Formula  Space group  System  expt.  Method  Remark  Result
Al$_{5}$InN$_{6}$  Cm, monoclinic  neutral Al vacancy (V$_{\mathrm{Al}}$) (site 3 of 5), simulation box of 24 atoms  -  PBEsol  doubtful: the moment doesn't fit the electron count, so bands are partly filled on this k-mesh  net spin moment of the cell 1.602 μB; largest spin moment on one atom 0.441 μB
zinc-blende InP  F-43m  -  volume 25.41 Å³/atom (diffraction)  PBE  -  volume 26.4 Å³/atom
VHfO$_{4}$  P2$_{1}$/c, monoclinic  -  -  PET-OMat-S (machine-learned potential)  -  bulk modulus 211 GPa
(11$\bar{2}$0) Al$_{3}$NP$_{2}$ surface  P3m1, trigonal  slab thickness = 7.2 Å  -  HSE06  -  electron affinity 3.69 eV
(001) C49 zirconium disilicide surface  -  slab thickness = 3.7 Å  -  LDA  doubtful: it includes the strain energy of another functional's geometry  surface energy 1.84 J/m2
Ni$_{2}$Fe$_{2}$B$_{3}$  C2/c, monoclinic  P atom occupying a B lattice site (P$_{\mathrm{B}}$) (10-fold site), doped with 16.7% phosphorus  -  TPSS  doubtful: the average over energy may be far from the value at the Fermi level itself, and can even change the other way  density of states within about 0.4 eV of the Fermi level 0.677 states/eV per atom
W$_{3}$TaSe$_{8}$  P$\bar{6}$m2, hexagonal  neutral Se-on-W antisite defect (Se$_{\mathrm{W}}$) (site 2 of 2), vs. pure elements, 36 atoms/cell  -  rev-vdW-DF2  doubtful: it includes the strain energy of another functional's geometry  formation energy 4.59 eV
(110) ordered Sn$_{0.5}$Ge$_{0.5}$ surface  F$\bar{4}$3m, cubic  film thickness: 10.8 Å, termination: H  -  PBEsol  -  electron affinity 3.93 eV